Q: What does Stillinger-Weber (force field) give for Hg₆SSe₂Te₃ (P3m1)?
A: The mean atomic volume is 30.2 Å^3/atom.

Q: What does DFT-PBE give for ordered W₀.₅Mo₀.₅N (P-3m1) (+2% biaxial strain in the (0001) plane)?
A: The density of electronic states g(E) within roughly 0.2 eV on either side of the Fermi level is 0.454 states/eV per atom, the Fermi velocity averaged over the Fermi surface is 6.973 10⁵ m/s and the average in-plane stress (σxx + σyy)/2 (tensile > 0) is 12.19 GPa.

Q: What does DFT-r2SCAN give for cubic perovskite BaZrO₃?
A: The electron effective mass is 0.51 m_e.

Task: estimate the RPBE+D3 result for beta-GaSe.
Answer: mean atomic volume 25.5 Å^3/atom
When it is measured, the volume is 24.24 Å³/atom (diffraction).

Task: estimate the DFT-PBE result for Co₂Cu (I4/mcm).
Answer: mean atomic volume 11.9 Å^3/atom

Q: What does DFT-PBE give for Ag (Fm-3m)?
A: The mean atomic volume is 17.8 Å^3/atom.
As measured, it has a volume of 17.06 Å³/atom (diffraction).

Task: estimate the DFT (LDA) result for 3R-MoS₂ (+3.6% uniaxial strain along [11-20]).
Answer: strain energy per atom 13.71 meV per atom and uniaxial stress (tension positive) 6.964 GPa

Q: What does DFT-PBE give for B20 NiSi (+3.6% uniaxial strain along [111])?
A: The density of electronic states g(E) within roughly 0.2 eV on either side of the Fermi level is 0.368 states/eV per atom.